First-principles data

Experimentally, SrTe (Fm-3m) has a smallest direct gap of 3.6 eV (optical spectroscopy). DFT-HSE06 gives rock-salt strontium telluride a theoretical energy gap of 2.5 eV.

DFT-PBEsol predicts that MgAg₂SnSe₄ (I4̄2m) has an incompressibility of 52 GPa.

DFT-HSE06 gives TiWP₂ (P3̄m1) an average volume per atom of 14 Å³/atom.

DFT (LDA) gives CoCuAl₂ (Cmme) a formation enthalpy of -0.5 eV atom⁻¹.

SevenNet-0 (machine-learned potential) gives ZnHfO₃ (R3̄) an arithmetic mean of the Voigt and Reuss shear moduli of 32.77 GPa, a VRH-averaged elastic modulus E of 91.86 GPa, a stiffness matrix element C11 of 264.8 GPa, a stiffness matrix element C12 of 149.3 GPa, a stiffness matrix element C13 of 100.4 GPa and a stiffness matrix element C33 of 200.2 GPa.

DFT-PBEsol gives Hf₃ZrO₈ (C2/m) a lowest Γ-point phonon frequency excluding acoustic modes (imaginary reported as negative) of 78.90 1/cm.

DFT-PBEsol predicts that Sc₃Rh₂Ag (P4/mmm) has a stiffness matrix element C44 of 51.15 GPa, a Drude ħω_p (rms average over x, y and z) of 4.684 eV, an intraband plasma energy for polarisation parallel to the basal plane of 4.478 eV, a Drude ħω_p (c-axis component) of 5.071 eV, a (ρλ)_avg over directions of 12.32 10⁻¹⁶ Ω m² and an in-plane ρλ product of 12.87 10⁻¹⁶ Ω m².

PET-MAD-S 1.6 (machine-learned potential) gives AlSc₂Hf (P4/mmm) an average volume per atom of 21 Å³/atom.